## Al2YLaO6 [R32], +2.4% equibiaxial strain in (0001)
PET-OMAD-S (machine-learned potential) results
ΔE vs. the undeformed cell: 16.52 meV atom⁻¹
⟨σ∥⟩ (tension positive): 9.944 GPa

## ordered WSe1.75Te0.25 [P3m1], +2% equibiaxial strain in (0001)
PET-OMAD-S+D3(BJ) (machine-learned potential) results
volume: 20 A^3/atom

## RbPbIClBr [Pmmm]
LDA results
heat of formation: -1.4 eV atom⁻¹

## Te3MoO12 [Cmmm]
LDA results
heat of formation: -1.4 eV atom⁻¹

## SnTiPb2O6 [Pmm2]
GGA-PBE results
volume: 14 A^3/atom

## Co4Nb2TaTi [Amm2]
r²SCAN results
DOS within ~0.2 eV of EF: 0.810 states/eV per atom

## ordered Mg0.5Zn0.5O [R3m], +1.5% biaxial (0001) strain at constant perpendicular cell length
GGA-PBE results
mean nearest-neighbour (NN) spacing: 2.009 Å
d_min(O–first shell): 2.007 Å
longest center-to-vertex distance in the O coordination polyhedron: 2.033 Å

## Nb4NaO5F [P4/mmm], +2% equibiaxial strain in (001)
PET-OMAD-S (machine-learned potential) results
volume: 13 A^3/atom

## TiOsP [P-62m], -3% biaxial strain in the (10-10) plane
r²SCAN results
volume: 13 A^3/atom

## Mo [I4/mmm]
GGA-PBE results
remark: doubtful
highest Γ-point phonon frequency of the simulation cell: 271.5 cm⁻¹

## ordered Cd0.5Hg0.5S0.75Se0.25 [R3m]
MACE-MPA-0 (machine-learned potential) results
lowest q = 0 optical phonon frequency ν_opt (minus sign if imaginary): 20.71 cm⁻¹

## zinc-blende GaP [F-43m]
r²SCAN results
volume: 21 A^3/atom
expt.: volume = 20.24 Å³/atom (diffraction)

## rock-salt ZrN [Fm-3m], at 5 GPa
GGA-PBEsol results
remark: without LO-TO splitting
top zone-centre optical mode: 518 cm⁻¹

## Al2SrB2S7 [R32]
PBE+D3(BJ) results
average electron effective mass: 1.02 m_0

## SnMgGe2Sb4 [Cm], uniaxial [010] strain of -1.5%
r²SCAN results
unit-cell parameter a: 11.56 Å
unit cell dimension b: 6.142 Å
cell length c: 8.189 Å
density ρ: 6.115 g/cc
mean nearest-neighbour (NN) spacing: 2.863 Å
d_min(Mg–first shell): 2.928 Å

## MnVAs [P4/nmm], +2.25% biaxial (100) strain at constant perpendicular cell length
PET-OMat-S (machine-learned potential) results
ΔE vs. the undeformed cell: 7.910 meV atom⁻¹
⟨σ∥⟩ (tension positive): 3.851 GPa

## ordered Sn0.25Si0.75 [P-4m2]
r²SCAN results
volume: 23 A^3/atom

## Hf3S4Se2 [P3m1]
PET-MAD-S 1.6+D3(BJ) (machine-learned potential) results
B0: 31 GPa

## alpha-caesium tin iodide
r²SCAN results
volume: 49 A^3/atom
expt.: CsSnI3 (Pnma): volume = 43.59 Å³/atom (300 K, diffraction)

## cubic perovskite sodium metatantalate, at 8 GPa
LDA results
calculated Eg: 2.4 eV
expt.: NaTaO3 (phase not stated) at ambient pressure: band gap = 4.0 eV (powder, NiO-loaded photocatalyst)

## Ir3Pd [Pm-3m]
r²SCAN results
elastic stiffness coefficient c44: 177.3 GPa
Hill-averaged Poisson ratio: 0.300
vL (polycrystal): 5.152 km s⁻¹
transverse wave speed cT in a polycrystalline solid: 2.752 km s⁻¹
Debye temperature from elastic constants: 376.7 K

## NbTiSr2O6 [I4/m]
GGA-PBEsol results
density ρ: 5.535 g/cc
mean nearest-neighbour (NN) spacing: 2.111 Å
unit-cell parameter a: 5.579 Å
cell length c: 7.942 Å
average of the 6 shortest interatomic distances from the Nb site: 1.996 Å

## HfMoZr2Te8, sheet
r²SCAN results
magnetization M: 0.2 Bohr magnetons per atom

## Hf4CNS2 [P-31m]
GGA-PBE results
volume: 15 A^3/atom